First-principles data

* PtSe₆Sn₂ [C2/m, #12], +1% equibiaxial strain in (001): DFT-HSE06 calculated smallest direct gap 1.618 eV
* C₆H₈N₁₀O₁₀ [P1̄, #2]: HSE06+D3 calculated smallest direct gap 3.601 eV
* Sn₂Te₅ [C2/m, #12]: DFT (LDA) calculated smallest direct gap 0.458 eV
* BrCs₂F₃Pd [Amm2, #38]: vdW-DF2 (remark: doubtful: it relaxed to a cell whose proportions differ from the given one's by over 8%) calculated smallest direct gap 1.239 eV
* KAlSe2 [I-42d], at 6 GPa: MN15 calculated smallest direct gap 5.150 eV
* C6H14Te5 [C2], at 3 GPa: HSE12s calculated smallest direct gap 3.010 eV
* BiLi₃O₄ [I4/mmm, #139]: DFT-HSE06 calculated smallest direct gap 2.696 eV
* BaAl2O4 [P6322], -2.4% biaxial strain in the (0001) plane: optPBE-vdW calculated smallest direct gap 4.248 eV [experiment: BaAl2O4 (P63): optical gap = 6.5 eV (roughly, at 10 K, by ultraviolet excitation spectroscopy, on a powder)]